Formula  Symmetry  System  Theory  Remark  Result  observed
t-Te  -  -  MACE-MPA-0 (machine-learned potential)  doubtful: it relaxed to a cell whose proportions differ from the given one's by over 8%  shear modulus (Hill average) 10.02 GPa; Young's modulus (Hill average) 27.84 GPa; elastic constant C11 73.74 GPa; elastic constant C12 25.80 GPa; elastic constant C44 5.08 GPa; Poisson's ratio (Hill average) 0.389  shear modulus 16.67 GPa (A8, approximate), Young's modulus 41.2 GPa (291 K), C11 32.7 GPa (trigonal, single crystal), C12 9.1 GPa (single crystal), C44 31.8 GPa (single crystal), Poisson's ratio 0.33 (hexagonal)
In2GaSb3  P3m1  -  PBEsol  -  bulk modulus 45 GPa  -
zinc-blende AlP  F-43m  +3% uniaxial strain along [001]  PBEsol  without LO-TO splitting  highest zone-center phonon frequency 433 cm⁻¹  unstrained AlP (zincblende, F-43m): zone-centre TO phonon 439.4 cm⁻¹ (single crystal)
rhombohedral C7GeSi6  R3m  -  LDA  -  density of states within about 0.4 eV of the Fermi level 0.205 states/eV per atom  -
monoclinic GeIrPtSi  Pm  -1.5% biaxial strain in the (001) plane  PBE  -  longest distance from Si to its first shell of neighbours 2.884 Å; strain normal to the (001) plane 1.538 %  -
cassiterite (O2Sn)  -  +1.5% biaxial strain in the (001) plane  RPBE  -  energy relative to the unstrained cell 3.991 meV/atom; mean in-plane stress, positive in tension 3.472 GPa  -
tetragonal BaHf2O6Pb  P4/mmm  -  LDA  doubtful  hole mass (harmonic mean over directions) 1.536 m_e  -
monoclinic GaLiO4Si  C2/m  at 4 GPa  r2SCAN  -  mean electron effective mass 0.43 electron masses  -
trigonal ReSSe7W3  P3m1  -  PET-MAD-S 1.6 (machine-learned potential)  doubtful: it includes the strain energy of another functional's geometry  formation energy -0.51 eV per atom  -
orthorhombic O4TiW  Cmmm  +3.6% uniaxial strain along [100]  PBE  -  density of states within about 0.2 eV of the Fermi level 0.643 states/eV per atom; energy relative to the unstrained cell 20.24 meV/atom; uniaxial stress, positive in tension 16.22 GPa  -
trigonal In3O14V5  P31m  -  PBE+U  -  net magnetic moment 0.00 μB per atom  -
NiAs-type CuSn  P6_3/mmc  +1% uniaxial strain along [0001], other dimensions held  PET-MAD-S 1.6 (machine-learned potential)  -  lowest optical phonon at the zone centre (negative if imaginary) 97.73 cm⁻¹  -
tetragonal PbSeSnTe  P4/mmm  -  PBE  -  lattice constant a 4.471 Å; lattice constant c 6.315 Å; density 7.003 g/cm³; mean distance to the nearest neighbour 3.157 Å; shortest distance from Pb to its first shell of neighbours 3.157 Å; longest distance from Pb to its first shell of neighbours 3.162 Å  -
GaAlN2  P3m1  +1% uniaxial strain along [1-100]  AM05  -  mean electron effective mass 0.23 electron masses  -
tetragonal Au2CsNa  P4/mmm  -  PBEsol+D3(BJ)  doubtful: it includes the strain energy of another functional's geometry  formation energy -0.06 eV per atom  -
tetragonal Cl10CoCs6Zn  I-42m  -  TPSS  -  net magnetic moment 0.17 μB per atom  -
RbAu3NI  P3m1  -  PET-OMat-S (machine-learned potential)  -  volume 31.2 Å³ per atom  -
Zr2InC MAX phase  P63/mmc  -2% uniaxial strain along [0001]  r2SCAN  -  lattice constant a 3.376 Å; lattice constant c 14.75 Å; density 7.055 g/cm³; mean distance to the nearest neighbour 2.512 Å; shortest distance from In to its first shell of neighbours 3.139 Å; longest distance from In to its first shell of neighbours 3.376 Å  unstrained Zr2InC (P63/mmc): a = 3.349 Å (powder, X-ray diffraction), density 7.1 g/cm³ (theoretical density from lattice parameters)
macedonite (O3PbTi)  -  -  PBEsol  -  volume 12.6 Å³ per atom  volume 12.68 Å³/atom (298 K, diffraction)
B2 CoFe  Pm-3m  -  PBEsol  -  net magnetic moment 2.24 μB per atom  saturation moment per atom 2.5 μB (ordered CsCl type, 298 K, atomically ordered, approximate value)
orthorhombic Ag2BrCl  Amm2  -  r2SCAN  -  calculated band gap 0.94 eV  -
tetragonal Cd3Mg2S4Te  I-4m2  -  PBEsol  -  mean electron effective mass 0.15 electron masses  -
L12 Pd3Sn  Pm-3m  -  PBE  doubtful: differences from other cells or methods may come from unequal k-meshes, smearings or other settings  shear modulus (Hill average) 50.50 GPa; Young's modulus (Hill average) 135.8 GPa; elastic constant C11 193.3 GPa; elastic constant C12 120.9 GPa; elastic constant C44 63.17 GPa; Poisson's ratio (Hill average) 0.344  -
tetragonal Ge2Si  I4/mmm  -  LDA  doubtful  density of states within about 0.2 eV of the Fermi level 0.442 states/eV per atom  -
rhombohedral Ge2N4Sn  R3m  -  PBEsol  -  mean electron effective mass 0.15 electron masses  -
trigonal Ge2Sc2Te5  P-3m1  -  PBE  doubtful: it includes the strain energy of another functional's geometry  formation energy -0.67 eV per atom  -
tetragonal InN4ScY2  I4/mmm  -  PET-OMAD-S+D3(BJ) (machine-learned potential)  -  volume 12.9 Å³ per atom  -
LaBiAl2O6  R32  -  optB88-vdW  -  volume 11.2 Å³ per atom  -
HfNb3O8  Immm  -  MACE-MPA-0 (machine-learned potential)  -  volume 12.4 Å³ per atom  -
tetragonal GaH4Rb  I-4m2  +4.5% shear strain between [001] and [110]  r2SCAN  -  hole mass (harmonic mean over directions) 0.975 m_e  -
monoclinic Bi2O4RbTl  C2  -1% uniaxial strain along [100]  PBE  -  lattice constant a 7.740 Å; density 6.798 g/cm³; mean distance to the nearest neighbour 2.273 Å; shortest distance from O to its first shell of neighbours 2.109 Å; mean transverse strain 0.486 %  -
rhombohedral GaInN2  R3m  -  rev-vdW-DF2  -  formation energy -0.23 eV per atom  -